Computed values

Q: What does SevenNet-0 (machine-learned potential) give for Pt5Co3 [Pmm2, no. 25]?
A: The heat of formation is 0.0 eV atom⁻¹.

Q: What does hybrid DFT (HSE06) give for Sn2La2O7 pyrochlore (-1.5% uniaxial strain along [110])?
A: The volume is 14 Å³/atom.

Q: What does MACE-MPA-0 (machine-learned potential) give for NpP [Fm-3m, no. 225]?
A: The K0 is 95 GPa.

Task: estimate the ωB97X result for ZrCdSi2O7 [C2, no. 5] (-4.5% uniaxial strain along [100]).
Answer: theoretical direct band gap 10.71 eV

Task: estimate the hybrid DFT (HSE06) result for SnSeTe [I212121].
Answer: theoretical direct band gap 2.002 eV and median of the energy distribution of optical transitions 4.964 eV

Task: estimate the rVV10 result for C4H12F4O2Se2Sn2 [P-1, no. 2] (at 4 GPa).
Answer: frequency of the lowest Γ-point optical mode (negative values denote imaginary frequencies) 64.47 cm^-1

Q: What does DFT (r2SCAN) give for TiOsFeAl [F-43m] (+3.6% biaxial strain in the (001) plane) (remark: doubtful)?
A: The volume is 14 Å³/atom.

Task: estimate the DFT (r2SCAN) result for GaInNi6N [P4/nmm, no. 129].
Answer: theoretical density 8.994 g/cm3, avg. NN distance rNN 2.035 Å, unit-cell edge length a 5.250 Å and lattice parameter c 7.378 Å

Task: estimate the r²SCAN-L result for Ni8Pt3Fe [P2/m, no. 10].
Answer: theoretical Eg 0.0 eV

Task: estimate the GFN1-xTB (tight binding) result for cooperite (PtS) (remark: doubtful: it relaxed to a cell whose proportions differ from the given one's by over 8%).
Answer: volume 19 Å³/atom
When it is measured, the volume is 18.36 Å³/atom (diffraction).

Q: What does AM05 give for B5AlN4P2 [R3, no. 146] (-0.5% biaxial strain in the (0001) plane)?
A: The theoretical Eg is 2.1 eV.

Q: What does DFT (r2SCAN) give for SnZr3Si [Cmmm, no. 65]?
A: The density of states within about 0.2 eV of the Fermi energy is 0.774 states/eV per atom.

Task: estimate the SevenNet-l3i5 (machine-learned potential) result for Ga3In5N8 [C2/m, no. 12].
Answer: volume 12 Å³/atom

Q: What does DFT (PBEsol) give for InLi2Ce [Fm-3m, no. 225]?
A: The net magnetic moment μ is 0.2 Bohr magnetons per atom.

Q: What does PET-OMat-S (machine-learned potential) give for CdAg4Sc5 [P4/mmm, no. 123] (remark: without LO-TO splitting)?
A: The top zone-centre optical mode is 200 cm^-1.

Q: What does PET-OMat-S (machine-learned potential) give for PdYAs2 [P4/nmm, no. 129] (remark: without LO-TO splitting)?
A: The top zone-centre optical mode is 188 cm^-1.

Task: estimate the SCC-DFTB+LJ (tight binding) result for C40H24S2 [P-1, no. 2] (at 2 GPa) (remark: doubtful).
Answer: electron band mass 2.83 m₀

Task: estimate the DFT (r2SCAN) result for SnGa4Ca5 [P4/mmm, no. 123].
Answer: volume 25 Å³/atom

Q: What does hybrid DFT (HSE06) give for InAl5As3Bi3 [P3m1, no. 156]?
A: The heat of formation is -0.2 eV atom⁻¹.

Q: What does rVV10 give for C28H26Si2 [P-1] (remark: doubtful: the cell isn't fully relaxed)?
A: The volume is 10 Å³/atom.
As measured, C28H26Si2 (P-1) has a volume of 11.02 Å³/atom (296 K, diffraction).

Task: estimate the hybrid DFT (HSE06) result for Cu4Zn2Ru [R3m, no. 160].
Answer: theoretical Eg 0.0 eV

Q: What does SevenNet-l3i5 (machine-learned potential) give for Co2PtAl3 [P4/mmm]?
A: The K0 is 187 GPa.

Q: What does hybrid DFT (HSE06) give for LaSb [P4/mmm, no. 123] (remark: doubtful)?
A: The density of states within about 0.2 eV of the Fermi energy is 0.264 states/eV per atom and the ⟨vF⟩ is 5.722 10⁵ m/s.

Q: What does r²SCAN-L give for PbCoRuO6 [P312, no. 149]?
A: The density of states within about 0.2 eV of the Fermi energy is 0.321 states/eV per atom, the spin polarisation in the vicinity of the Fermi level is 73.79 % and the largest atomic spin magnetic moment is 0.932 μ_B.

Task: estimate the DFT (PBEsol) result for SnPb4S3Se2 [I4/mmm, no. 139] (-2% uniaxial strain along [110]).
Answer: strain energy per atom 5.190 meV per atom and uniaxial tensile stress (negative in compression) -3.213 GPa

Q: What does hybrid DFT (HSE06) give for AlVNb2O8 [Cm] (spins alternating (110) planes)?
A: The net magnetic moment μ is 0.0 Bohr magnetons per atom.

Q: What does DFT (PBEsol) give for Pb7Lu3 [Cmmm, no. 65]?
A: The K0 is 58 GPa.

Q: What does TPSS give for MnSrSb2 [P4/nmm, no. 129] (+0.75% biaxial strain in the (001) plane)?
A: The largest atomic spin magnetic moment is 3.834 μ_B.
As measured, unstrained MnSrSb2 (orthorhombic Pnma) has an ordered moment of 3.8 μB (for Mn, neutron diffraction).

Q: What does DFT (r2SCAN) give for Pd5Ni7Ti2Sc2 [I-42m, no. 121] (+3% biaxial strain in the (001) plane)?
A: The unit-cell edge length a is 5.475 Å, the lattice parameter c is 14.62 Å, the theoretical density is 8.550 g/cm3, the avg. NN distance rNN is 2.622 Å, the shortest Ni–neighbor distance in the first coordination shell is 2.595 Å and the longest Ni bond length in the first coordination shell is 2.790 Å.

Q: What does r²SCAN+D3(BJ) give for SnNbMo2S8 [Amm2, no. 38] (-1.6% uniaxial strain along [001])?
A: The volume is 20 Å³/atom.

Q: What does SevenNet-0 (machine-learned potential) give for Ni2ZrGe [P6_3/mmc, no. 194] (+2.4% biaxial strain in the (0001) plane)?
A: The volume is 15 Å³/atom.

Q: What does DFT (PBEsol) give for Cd4GeTe5 [R-3m]?
A: The density of states within about 0.2 eV of the Fermi energy is 0.294 states/eV per atom.